rhombohedral Al₅N₂P₃ in R3m, uniaxial strain ∥ [112̄0]: -2.4% | HISS | computed lowest direct band-gap energy E_dir: 0.914 eV | strain energy per atom: 4.880 meV per atom | longitudinal stress in uniaxial tension (+) or compression (−): -4.217 GPa
tetragonal LiSr₂NS in P4/mmm | TPSS | enthalpy of formation: -1.17 eV/atom
tetragonal ordered Ge₀.₅SiSn₀.₅C in I4̄m2 | DFT-HSE06 | average volume per atom: 15.3 Å³/atom
rhombohedral LaAuO₂ in R3̄m, under biaxial strain of +1.5% in the (0001) plane, other dimensions fixed | DFT-HSE06 (remark: without LO-TO splitting) | top zone-centre optical mode: 625 1/cm
orthorhombic BaAu₂GeTe₄ in I222 | PET-MAD-S 1.6 (machine-learned potential) (remark: doubtful: it relaxed to a cell whose proportions differ from the given one's by over 8%; without LO-TO splitting) | top zone-centre optical mode: 220 1/cm
trigonal ZnGeS₂ in P3m1, in the ZnGeSe₂ lattice | DFT (LDA) | computed band gap: 1.17 eV
monoclinic FeCoGa₂ in C2/m | PBEsol+SOC | density of electronic states g(E) within roughly 0.4 eV on either side of the Fermi level: 0.887 states/eV per atom | largest on-site spin moment: 0.665 Bohr magnetons | maximum absolute site-resolved orbital moment m_orb: 0.025 Bohr magnetons
tetragonal GaAl₂N₃ in P4/nmm, under 20 GPa | DFT-HSE06 | computed lowest direct band-gap energy E_dir: 4.493 eV [expt.: GaAl2N3 (alloy, P63mc): band gap 4.87 eV (film, optical transmittance and reflectance)]
half-Heusler TaCoSn | DFT-PBEsol | conduction-band effective mass: 1.20 m_e
CaMg2Bi2 in P-3m1, +1.5% biaxial strain in the (0001) plane | DFT-r2SCAN | ε_zz (z normal to the (0001) plane): -0.869 %
trigonal Cd₂HgZn₃S₆ in P3m1 | DFT-r2SCAN | average volume per atom: 22.4 Å³/atom
cubic CoPd₇ in Fm3̄m | PET-OMat-S (machine-learned potential) | G_VRH: 52.17 GPa | Hill-averaged Young's modulus: 140.9 GPa | elastic stiffness coefficient c11: 192.9 GPa | elastic stiffness coefficient c12: 138.6 GPa | elastic stiffness coefficient c44: 80.60 GPa | Poisson's ratio (Voigt–Reuss–Hill average): 0.350
tetragonal CoPt₄Ni in P4/mmm | EAM (force field) | compression modulus: 244 GPa
rhombohedral ordered In₀.₆Ga₀.₄As in R3m | optB88-vdW | computed band gap: 0.00 eV
tetragonal Ti₂Ta₂N₃ in I4/mmm | PET-OMat-S (machine-learned potential) | average volume per atom: 11.4 Å³/atom
TiAuIn2 in P4/mmm | SOGGA11 | density of electronic states g(E) within roughly 0.4 eV on either side of the Fermi level: 0.587 states/eV per atom
cubic PtCu₂Al in F4̄3m | DFT (LDA) | density of electronic states g(E) within roughly 0.2 eV on either side of the Fermi level: 0.320 states/eV per atom | average v_F: 10.08 10⁵ m/s
Na2RuBr6 in R-3 | rVV10 | enthalpy of formation: -1.11 eV/atom
orthorhombic Ni₂PdO₄ in Cmmm | DFT-PBEsol | enthalpy of formation: -0.56 eV/atom
triclinic ordered Mg₀.₅Cd₀.₅Se₀.₂₅S₀.₇₅ in P1 | DFT-r2SCAN | static dielectric constant ε_0: 9.1
Hf2SnSSe5 in P3m1, +2.4% uniaxial strain along [11-20] | HSE06+D3(BJ) | lowest optical-branch frequency at the BZ center (negative for an imaginary mode): 21.92 1/cm
orthorhombic ordered Ti₀.₅Hf₀.₅ in Pmma | DFT-PBEsol | enthalpy of formation: 0.02 eV/atom
Pt3TeS3Se2 in Cm | HSE06+D3(BJ) | average volume per atom: 18.4 Å³/atom
monoclinic TiSiO₄ in P2/c | r2SCAN+rVV10 | computed band gap: 2.75 eV